Simulation summary

## CaH2 (space group Fm-3m)
r2SCAN meta-GGA results
a-axis lattice constant: 5.421 Å
density ρ: 1.755 g/cm^3
average distance from each atom to its closest neighbor: 2.347 Å
H–neighbour distance averaged over the 4 closest atoms: 2.347 Å
measured: CaH2 (distorted PbCl2 type, Pnma): density = 1.9 g/cm³

## Au2AgIn (space group I-4m2)
r2SCAN meta-GGA results
a-axis lattice constant: 4.113 Å
c-axis lattice parameter: 8.678 Å
density ρ: 13.95 g/cm^3
average distance from each atom to its closest neighbor: 2.908 Å

## α-Mg3Sb2
r2SCAN meta-GGA results
a-axis lattice constant: 4.567 Å
c-axis lattice parameter: 7.244 Å
density ρ: 4.016 g/cm^3
average distance from each atom to its closest neighbor: 2.879 Å
min. Sb–1NN distance: 2.821 Å
d_max from Sb to its first coordination shell: 3.113 Å
measured: a = 4.562, c = 7.229 Å (trigonal, CaAl2Si2-type, 299.45 K, synchrotron powder XRD), density = 3.99 g/cm³ (hexagonal, 298 K)

## FeGe2 (space group I4/mcm), uniaxial [001] strain of -0.8%
r2SCAN meta-GGA results
a-axis lattice constant: 5.934 Å
c-axis lattice parameter: 4.869 Å
density ρ: 7.789 g/cm^3
average distance from each atom to its closest neighbor: 2.515 Å
min. Fe–1NN distance: 2.435 Å
d_max from Fe to its first coordination shell: 2.554 Å
measured: unstrained FeGe2 (tetragonal, I4/mcm): a = 5.9, c = 4.94 Å, density = 7.7 g/cm³

## AgBGeO4 (space group I-4)
r2SCAN meta-GGA results
a-axis lattice constant: 4.872 Å
c-axis lattice parameter: 7.034 Å
density ρ: 5.078 g/cm^3
average distance from each atom to its closest neighbor: 1.641 Å

## Yb2ScInO (space group P4/mmm)
DFT (PBEsol) results
remark: doubtful
a-axis lattice constant: 4.683 Å
c-axis lattice parameter: 4.467 Å

## Ti4MoWAl6 (space group C2/m), +0.8% uniaxial strain along [010]
r2SCAN meta-GGA results
a-axis lattice constant: 8.124 Å
cell length b: 8.475 Å
c-axis lattice parameter: 5.821 Å
density ρ: 5.598 g/cm^3
average distance from each atom to its closest neighbor: 2.695 Å
min. W–1NN distance: 2.685 Å

## ZrVGe (space group I4/mmm)
r2SCAN meta-GGA results
a-axis lattice constant: 3.735 Å
c-axis lattice parameter: 14.52 Å
density ρ: 7.043 g/cm^3
average distance from each atom to its closest neighbor: 2.659 Å
V–neighbour distance averaged over the 8 closest atoms: 2.631 Å
measured: a = 3.754, c = 14.488 Å (powder X-ray diffraction)

## SrPd2SiP (space group I4mm)
r2SCAN meta-GGA results
a-axis lattice constant: 4.260 Å
c-axis lattice parameter: 9.905 Å
density ρ: 6.644 g/cm^3
average distance from each atom to its closest neighbor: 2.554 Å

## TlTeS (space group Cmcm), under 4.5 GPa pressure
DFT (PBEsol) results
a-axis lattice constant: 4.061 Å
cell length b: 12.31 Å
c-axis lattice parameter: 5.777 Å
density ρ: 8.370 g/cm^3
average distance from each atom to its closest neighbor: 2.756 Å
mean bond length between the Tl site and its 6 nearest neighbours: 2.866 Å

## GdTaO4 (space group P2/c), +2% biaxial strain in the (001) plane
DFT (PBEsol) results
a-axis lattice constant: 5.252 Å
cell length b: 5.583 Å
c-axis lattice parameter: 5.258 Å
density ρ: 8.730 g/cm^3
average distance from each atom to its closest neighbor: 1.987 Å
min. Gd–1NN distance: 2.294 Å
measured: GdTaO4 (P2/c): a = 5.17 Å (on the paper's own axes)

## LiIBr2 (space group C2/m)
DFT (PBEsol) results
a-axis lattice constant: 7.196 Å
cell length b: 4.183 Å
c-axis lattice parameter: 8.466 Å
density ρ: 4.022 g/cm^3
average distance from each atom to its closest neighbor: 2.717 Å
Li–neighbour distance averaged over the 6 closest atoms: 2.746 Å

## Al3B2As5 (space group Imm2)
HSE06 hybrid DFT results
a-axis lattice constant: 3.714 Å
cell length b: 18.69 Å
c-axis lattice parameter: 5.437 Å
density ρ: 4.199 g/cm^3
average distance from each atom to its closest neighbor: 2.208 Å

## Ta3Li2 (space group I4/mmm)
r2SCAN meta-GGA results
a-axis lattice constant: 3.338 Å
c-axis lattice parameter: 15.72 Å
density ρ: 10.56 g/cm^3
average distance from each atom to its closest neighbor: 2.762 Å
Ta–neighbour distance averaged over the 8 closest atoms: 2.833 Å

## MgRh5 (space group P-62m), ε_biax = -1% in the (0001) plane
r2SCAN meta-GGA results
a-axis lattice constant: 4.670 Å
c-axis lattice parameter: 4.413 Å
density ρ: 10.73 g/cm^3
average distance from each atom to its closest neighbor: 2.678 Å
min. Rh–1NN distance: 2.664 Å
d_max from Rh to its first coordination shell: 2.762 Å

## Zn3Cd2In2S8 (space group F222)
HSE06 hybrid DFT results
a-axis lattice constant: 11.03 Å
cell length b: 11.19 Å
c-axis lattice parameter: 11.40 Å
density ρ: 4.284 g/cm^3
average distance from each atom to its closest neighbor: 2.375 Å
min. Zn–1NN distance: 2.311 Å